Q: What does DFT-PBE give for a Si substitutional on P (site 3 of 4) in TaNb2AsP2 (No. 8) (1 in 12)?
A: The substitutional energy is 1.44 eV.

Q: What does PET-OMat-S (machine-learned potential) give for ScCoTe (No. 216)?
A: The E_form is -0.79 eV atom⁻¹.

Q: What does DFT-PBEsol give for a sheet of BiSb3Te6?
A: The ionization potential (IP) is 5.06 eV.

Q: What does vdW-DF-cx give for the BPC2(110) surface (No. 17) (14.3 Å film)?
A: The ionization potential (IP) is 5.13 eV.

Task: estimate the DFT (LDA) result for the (100) surface of β-tin-type InSb (I-4m2) (8.7 Å film).
Answer: vacuum work function 4.60 eV
When InSb (F-43m) is measured, the work function is 4.77 eV (300 K, photoelectric emission).

Task: estimate the SevenNet-0 (machine-learned potential) result for the HfNi2Si2(100) surface (No. 139) (7.5 Å film).
Answer: surface formation energy 1.71 J m⁻²

Task: estimate the DFT-PBE result for Sc3AlN4 (No. 166).
Answer: lattice constant a 3.128 angstrom and length of lattice vector c 30.49 angstrom

Task: estimate the DFT-PBEsol result for a sheet of SrPSe3.
Answer: average nearest-neighbor distance 2.386 angstrom, geometric thickness (center to center of the outermost atoms) 3.431 angstrom, lattice constant a 6.860 angstrom and average nearest-neighbor distance around P (CN = 4) 2.214 angstrom

Task: estimate the DFT-PBEsol result for neutral antisite C on the P sublattice in Nb3CP2 (No. 155) (24-atom cell).
Answer: average DOS within approximately ±0.4 eV of the Fermi level 0.633 states/eV per atom

Q: What does DFT-PBE give for the Cs5Sr2BiSb2(100) surface (No. 107) (9.0 Å film) (remark: doubtful: the cells may differ in a second way, such as a distortion that only some of them made, so their differences needn't come from the stated change)?
A: The surface formation energy is 0.24 J m⁻².

Q: What does DFT-PBEsol give for the (100) surface of rutile (titanium(IV) oxide) (6.9 Å film)?
A: The ionization potential (IP) is 7.81 eV.
As measured, TiO2 (P42/mnm) has an ionisation energy of 7.36 eV (single crystal, (001) face, photoelectron spectroscopy).

Q: What does LAK give for neutral antisite Si on the Pt sublattice in Pt2Si3 (No. 194) (40-atom cell)?
A: The average DOS within approximately ±0.4 eV of the Fermi level is 0.257 states/eV per atom.

Task: estimate the DFT (LDA) result for a sheet of PbSn3O4 (Amm2) (2 layers).
Answer: cleaving energy 0.60 J m⁻²

Task: estimate the DFT (LDA) result for lithium cobalt dioxide (No. 123).
Answer: average DOS within approximately ±0.4 eV of the Fermi level 0.732 states/eV per atom, spin polarization P close to the Fermi level -52.00 % and maximum local spin moment 1.380 Bohr magnetons

Task: estimate the DFT-r2SCAN result for the MoNiSi(110) surface (No. 216) (5.9 Å film) (remark: doubtful).
Answer: average DOS within approximately ±0.2 eV of the Fermi level 0.498 states/eV per atom

Q: What does DFT-PBE give for the WAl12(001) surface (No. 204) (7.6 Å film)?
A: The vacuum work function is 4.06 eV.